Calculated properties

cubic BAs [F-43m] by r²SCAN → atomic volume 14 Å^3/atom; vs observed: volume = 13.63 Å³/atom (diffraction)
tetragonal Ni9Be3Si4 [P4/mmm] by r²SCAN → atomic volume 10 Å^3/atom